With DFT (PBEsol), we obtain for FrScSe2 (P6_3/mmc) a frequency of the lowest Γ-point optical mode (negative values denote imaginary frequencies) of 36.46 1/cm, a relative permittivity εr (electronic contribution, averaged over directions) of 7.224, a zero-frequency electronic refractive index (directional average) of 2.688 and a refractive index difference ne − no of -0.209. With PET-MAD-S 1.6 (machine-learned potential), we obtain for ZrReSn2S8 (C2/m) an average volume per atom of 23 Å^3/atom. With AM05, we obtain for Mg2Pt3Si (R-3m) (using the Mg2Ni3Si cell parameters) a calculated Eg of 0.0 eV. With r2SCAN meta-GGA, we obtain for LuScIn4S8 (C2/m) a density of electronic states g(E) within roughly 0.4 eV on either side of the Fermi level of 0.380 states/eV per atom. With r²SCAN+rVV10, we obtain for YNi2Al (P4/mmm) a density of electronic states g(E) within roughly 0.2 eV on either side of the Fermi level of 0.580 states/eV per atom and a ⟨vF⟩ of 4.831 10⁵ m/s. As measured, Cs2PdF6 (Fm-3m) at ambient pressure has a volume of 20.25 Å³/atom (diffraction). Calculations on Cs2PdF6 (P-3m1) (P = 5 GPa) with DFT (PBEsol) yield an average volume per atom of 16 Å^3/atom. With r2SCAN meta-GGA, we obtain for BaScAuTe3 (P21/m) a calculated minimum direct band gap of 0.483 eV. With r2SCAN meta-GGA, we obtain for Zr8AgAuIn2 (C2/m) (remark: without LO-TO splitting) an ω_max(Γ) of 215 1/cm. With DFT (PBEsol), we obtain for NaInO2 (R-3m) an average volume per atom of 12 Å^3/atom. With DFT (PBEsol), we obtain for LiCd2InTe2Se2 (Fmm2) an average electron effective mass of 0.12 m_0. Calculations on LaY2Tl3S3TeSe2 (Cm) with DFT (PBEsol) (remark: doubtful) yield an average electron effective mass of 0.73 m_0. As measured, unstrained Sb2S3 (Pnma) has a volume of 24.41 Å³/atom (diffraction). Calculations on stibnite Sb2S3 (Pnma) (-1% [001] uniaxial strain) with rVV10 yield an average volume per atom of 25 Å^3/atom.